Calculated properties

At the r²SCAN level, NaPt2B2 in Fddd shows a volume per atom of 15 Å3/atom.
At the PBE level, Al<sub>2</sub>Ho<sub>3</sub> in P4<sub>2</sub>/mnm shows a density of 7.18 g/cm3, a decomposition energy (negative if stable) of 15 meV atom⁻¹ and an electronic DOS g(E<sub>F</sub>) of 0.96 per eV per atom. As measured, Al2Ho3 (phase not stated) has a density of 7.232 g/cm³ (X-ray density).
According to r2SCAN+rVV10, BiBaTeS<sub>2</sub> in Pm has a volume per atom of 31 Å3/atom.
At the r2SCAN+rVV10 level, ZnTl<sub>2</sub>Br<sub>4</sub> in Ibam shows a formation enthalpy of -1.0 eV per atom.
According to DD-r2SCANH with spin-orbit coupling, GeTe<sub>2</sub> in I-42d has a DD-r2SCANH minimum direct gap minus fundamental gap of 0.74 eV.
At the the Hubbard-I limit (on PBEsol, with multiplets scaled to measurement) level, OsGd<sub>2</sub>Li in Fm-3m shows a f-ion valence in the Hubbard-I approximation of 3 and an energy to transfer an electron from the valence band to the f shell (Hubbard-I) of 5.2 eV.
According to r²SCAN, Ni2ZnGe in Fm-3m has a density of 8.99 g/cm3, a decomposition energy (negative if stable) of 49 meV atom⁻¹, a crystal binding energy relative to isolated atoms of 3.87 eV per atom and an electronic DOS g(E<sub>F</sub>) of 0.44 per eV per atom.
At the an independent-particle absorption spectrum (r2SCAN, shifted to G0W0's gap) level, Ca3N2 in R-3c (gap: G0W0, wavelength: 589, thickness: 500) shows a calculated absorption onset relative to the band gap of 0.10 eV, a n at 589 nm of 2.71 and a birefringence at a wavelength of 589 nm of 0.509.
According to r²SCAN, Al<sub>2</sub>BeO<sub>4</sub> in P6<sub>3</sub>mc has a bulk elastic modulus of 233 GPa. In experiments on Al2BeO4 (olivine, Pnma), the bulk modulus is 242 GPa (single crystal, 300 K, isothermal, K' fixed at 4, natural sample, high-pressure X-ray diffraction).
According to a learned potential, which relaxed it where DFT didn't, Sc<sub>2</sub>ClF<sub>5</sub> in Cmcm has a V (MLIP-relaxed) of 18.00 Å3/atom, a MLFF formation energy at the MLFF-optimized geometry of -3.786 eV per atom and a MLIP E<sub>hull</sub> (MLIP-relaxed structure) of 182 meV atom⁻¹.
According to r2SCAN+U, BaNi<sub>2</sub>As<sub>2</sub>O<sub>8</sub> in R-3 has a total magnetic moment per atom of 0.0 μB/atom.
According to r2SCAN+rVV10, Mo<sub>2</sub>Rb<sub>3</sub>I<sub>3</sub>Br<sub>6</sub> in Cm has a formation enthalpy of -1.2 eV per atom.